Calculated properties

Mo2GeSi3 (space group Amm2) by GGA-PBEsol -> resistivity ρ at 300 K 17.2 μΩ cm
InB₃As₄ (space group No. 8) by HSE -> calculated minimum vertical band gap 0.738 eV
In2Al4P3As3 (space group P3m1), +2% biaxial strain in the (0001) plane by HSE -> a 4.122 angstrom, cell parameter along the c axis 19.65 angstrom, density 3.763 g/cc, ⟨dNN⟩ 2.445 angstrom, min. Al–1NN distance 2.360 angstrom, longest center-to-vertex distance in the Al coordination polyhedron 2.503 angstrom
MgHg2ZnTe4 (space group P-4m2) by HSE -> E_f -0.54 eV per atom
IrYH₆ (space group No. 166) by DFT-LDA -> calculated energy band gap 1.47 eV
MoTaN (space group No. 129) by optB88-vdW -> average volume per atom 12.5 Å3/atom; vs measured: volume = 12.34 Å³/atom (diffraction)
GaZn₂Sr (space group No. 166) by GGA-PBEsol -> minimum optical phonon frequency ω_min at the Γ point (imaginary modes negative) 34.08 cm-1
TiZrN₂ (space group No. 12) by r²SCAN -> average volume per atom 10.9 Å3/atom
RuTi₃ (space group No. 123) by HSE -> electronic DOS in a window of about ±0.2 eV centered on the Fermi energy 0.819 states/eV per atom, average Fermi velocity 3.556 10⁵ m/s
AlGaIn₃As₅ (space group No. 160) by PET-OMAD-S (machine-learned potential) -> E_f -0.24 eV per atom
GaAlIn₂Sc₈ (space group No. 44) by HSE -> electronic DOS in a window of about ±0.4 eV centered on the Fermi energy 0.854 states/eV per atom, GH 43.70 GPa, E_Hill 109.4 GPa, maximum zone-centre vibrational frequency of the computational cell 275.8 cm-1, mixing enthalpy with respect to P-6m2 Sc₄InAl and P-6m2 Sc₄InGa -2.913 meV per atom, Poisson's ratio from the Hill-averaged bulk and shear moduli 0.252
Mo₂NbSi₆ (space group No. 21), +2% biaxial strain in the (001) plane by SevenNet-0 (machine-learned potential) -> average volume per atom 14.3 Å3/atom
Pd₃Fe₂Mn (space group No. 123) by DFT-LDA (remark: not the ground state) -> calculated energy band gap 0.00 eV
Tl₂CsRbBrCl₃ (space group No. 6) by r²SCAN -> density 4.493 g/cc, ⟨dNN⟩ 3.276 angstrom, a 8.169 angstrom, lattice parameter b 4.747 angstrom, cell parameter along the c axis 8.216 angstrom, conventional unit cell angle β 109.3 °
BeHF (space group No. 24), -2% biaxial strain in the (100) plane by PET-MAD-S 1.6 (machine-learned potential) -> elastic strain energy 1.801 meV per atom, average in-plane stress (σxx + σyy)/2 (tensile > 0) -1.411 GPa
FeRuZrSi (space group No. 216) by AM05 -> average volume per atom 13.6 Å3/atom